Simulation summary

1. tetragonal BaMnO2S (space group P4/mmm): RPBE V/N 16.4 Å3/atom
2. monoclinic HCrO2 (space group Pm), -1.2% uniaxial strain along [001]: RPBE maximum local spin moment 2.735 Bohr magnetons
3. antiperovskite Sr3PbO: PBEsol density 6.006 g/cm^3, mean NN distance 2.773 Å, lattice constant a 5.122 Å, mean distance between the strontium site and the 2 closest atoms 2.561 Å [experiment: a = 5.15 Å (diffraction)]
4. tetragonal hafnium zirconium carbide (Hf2ZrC3) (space group I4/mmm): PBE density of states within about 0.2 eV of the Fermi energy 0.138 states/eV per atom, direction-averaged Drude plasma frequency 3.095 eV, ab-plane unscreened plasma frequency 3.079 eV, c-axis Drude plasma frequency 3.127 eV, orientationally averaged ρλ figure of merit 32.38 10⁻¹⁶ Ω m², basal-plane ρλ 32.96 10⁻¹⁶ Ω m²
5. rhombohedral GeSi7 (space group R3m): CHGNet 0.3.0 (machine-learned potential) V/N 20.8 Å3/atom
6. hexagonal tungsten molybdenum sulfide (WMoS4) (space group P-6m2): PBE+D3(BJ) formation enthalpy -0.99 eV atom⁻¹
7. trigonal vanadium sulfide (VS2) (space group P-3m1): PBE+D3(BJ) lattice constant a 3.147 Å, lattice parameter c 5.613 Å, density 3.969 g/cm^3, mean NN distance 2.338 Å [experiment: a = 3.23 Å]
8. trigonal indium aluminum nitride (In2AlN3) (space group P3m1): SevenNet-l3i5+D3(BJ) (machine-learned potential) Voigt–Reuss–Hill shear modulus 58.66 GPa, Young's modulus (Voigt–Reuss–Hill average) 155.0 GPa, elastic tensor component C11 243.2 GPa, elastic tensor component C12 102.2 GPa, elastic tensor component C13 82.25 GPa, elastic tensor component C33 279.1 GPa
9. cubic SrTiO3 (space group Pm-3m), +2% uniaxial strain along [001]: PBE lowest q = 0 optical phonon frequency ν_opt (minus sign if imaginary) -210.3 cm⁻¹
10. Pb2ZrSnO6 (space group P4/mmm), on the lattice of Pb2TiSnO6: PBEsol mean NN distance 2.155 Å, mean distance between the zirconium site and the 6 closest atoms 2.009 Å
11. monoclinic Ge4SSe3 (space group P21), -2.4% uniaxial strain along [010]: rev-vdW-DF2 lattice constant a 7.752 Å, lattice parameter b 4.264 Å, lattice parameter c 11.60 Å, density 5.142 g/cm^3, mean NN distance 2.540 Å, minimum first-shell distance around Ge 2.451 Å
12. TlSe (space group P63/mmc), started as NiAs type: PET-OMAD-S (machine-learned potential) V/N 26.5 Å3/atom [experiment: TlSe (I4/mcm): volume = 28.02 Å³/atom (diffraction)]